First-principles data

MnCr2VTe4 [P-1] / DFT-r2SCAN / bulk modulus 54 GPa
C14 NbFe₂ / DFT-r2SCAN / bulk modulus 174 GPa
SrCO3 [P63/m] / DFT-r2SCAN / bulk modulus 48 GPa; vs observed: SrCO3 (strontianite, Pnma): bulk modulus = 58 GPa (diamond-anvil direct volume measurement)
MgBeSiO₄ [Pc] / DFT-r2SCAN / bulk modulus 112 GPa
WC-type MoC / DFT-r2SCAN / bulk modulus 364 GPa
KNa₂AcBi₂Se₆ [C2/m] / r²SCAN+rVV10 / bulk modulus 37 GPa
LuCu₃O₄ [Pm3̄n] / r²SCAN+U / bulk modulus 182 GPa
ZrMoO₄ [I4₁/amd] / r²SCAN+U / bulk modulus 271 GPa
Mg₂Ge₃O₈ [C2/m] / DFT-r2SCAN / bulk modulus 162 GPa
Tl₂PoTe₃ [P3̄m1] / r²SCAN+rVV10 / bulk modulus 28 GPa
LiBiO₃ [Pccn] / r²SCAN+rVV10 / bulk modulus 103 GPa
double perovskite Sr₂NiIrO₆ [P2₁/c] / r²SCAN+U / bulk modulus 150 GPa
SrI₂ [Fm3̄m] / DFT-r2SCAN / bulk modulus 24 GPa
MnCr₂O₄ [Fd3̄m] / DFT-r2SCAN / bulk modulus 189 GPa; vs observed: bulk modulus = 199.2 GPa (powder, synchrotron XRD in diamond-anvil cell to 9 GPa)
Co2Pd6B [P-3m1] / DFT-r2SCAN / bulk modulus 169 GPa
titanite-type MnSi₂O₅ / r²SCAN+U / bulk modulus 159 GPa